First-principles data

SevenNet-l3i5 (machine-learned potential) run on Al2GaB2N5 (R3m, #160), -3.6% [0001] uniaxial strain finished: strain energy E_s = 19.68 meV per atom, uniaxial stress (+ tensile, − compressive) = -19.53 GPa
DFT (PBE) run on Ru4GeSi3 (Pm, #6) finished: volume = 14.1 Å³/atom
vdW-DF-cx run on MoZrN2 (P-6m2, #187), +1% (0001) biaxial strain finished: electronic density of states near the Fermi level (within about 0.2 eV) = 0.437 states/eV per atom, average Fermi velocity = 4.470 10⁵ m/s, strain energy E_s = 4.469 meV per atom, average of the two in-plane principal stresses (tension taken as positive) = 5.185 GPa
r2SCAN+D3(BJ) run on spinel CdY2S4, +0.5% (001) biaxial strain finished: hole eff. mass (directional harmonic avg.) = 0.659 m_e
SCAN run on MgPbSSe (P4/mmm, #123) finished: theoretical bandgap energy = 0.00 eV
r2SCAN meta-GGA run on Ba2TiSnO6 (P4/mmm), -1.6% biaxial strain in the (100) plane (remark: doubtful) finished: m_e* = 0.72 m_e
DFT (PBE) run on Nb3Te4 (P63/m, #176), +0.5% (0001) biaxial strain finished: unit cell dimension a = 10.85 angstrom, c-axis lattice parameter = 3.622 angstrom, theoretical density = 7.105 g/cm³, average distance from each atom to its closest neighbor = 2.803 angstrom, d_min(Te–first shell) = 2.786 angstrom, d_max from Te to its first coordination shell = 3.006 angstrom; vs experimental value: unstrained Nb3Te4 (P63/m): a = 10.671, c = 3.647 Å (X-ray powder diffraction)
PBE+D3(BJ) run on CdCaI4 (P2/m, #10) (remark: without LO-TO splitting) finished: maximum zone-center phonon frequency (no LO-TO splitting) = 203 cm⁻¹
PET-OMat-S (machine-learned potential) run on BiMn2SbO6 (Cm) finished: G_VRH = 35.85 GPa, VRH Young's modulus = 93.01 GPa
EAM (force field) run on MoNi (Pm-3m, #221), same cell size and shape as NiFe (remark: without LO-TO splitting) finished: maximum zone-center phonon frequency (no LO-TO splitting) = 308 cm⁻¹
HSE06@PBE run on Ruddlesden-Popper ZrSr2O4 finished: theoretical minimum vertical band gap = 5.296 eV
vdW-DF run on tin monoxide (Pmn21, #31) finished: volume = 22.1 Å³/atom; vs experimental value: SnO (P4/nmm): volume = 18.13 Å³/atom (296 K, diffraction)